Simulation summary

At the PET-OMat-S (machine-learned potential) level, ordered ZnS₀.₄Te₀.₆ (space group R3m) shows a bulk modulus K of 49 GPa. According to HISS, LiAgO (space group F-43m) has an electron effective mass of 0.25 mₑ. According to AM05, InAl₃As₂Sb₂ (space group R3m) has a directionally averaged hole effective mass (harmonic mean) of 0.140 mₑ, a polycrystalline shear modulus in the Voigt-Reuss-Hill approximation of 30.50 GPa, an E_VRH of 77.39 GPa, a single-crystal elastic constant C11 of 101.5 GPa and a single-crystal elastic constant C12 of 35.00 GPa. At the WC level, HfPd (space group P2₁/m) (remark: doubtful: it includes the strain energy of another functional's geometry) shows a formation energy of -0.7 eV atom⁻¹. In experiments on HfPd (Cmcm), the formation enthalpy is -134.8 kJ/mol (high-temperature mixing calorimetry at 1400 K). According to DD-r2SCANH, SrHOCl (space group P6₃mc) has a calculated Eg (direct) of 8.659 eV. At the PBEsol level, Mg₂ZnP₂ (space group P3m1) shows a formation energy of -0.5 eV atom⁻¹. At the LDA level, Ga₅P₂As₂Sb (space group I-4m2) (remark: doubtful: it includes the strain energy of another functional's geometry) shows a formation energy of -0.3 eV atom⁻¹. According to r2SCAN, Zr₅Al (space group Cmmm) has a volume of 22 Å3/atom.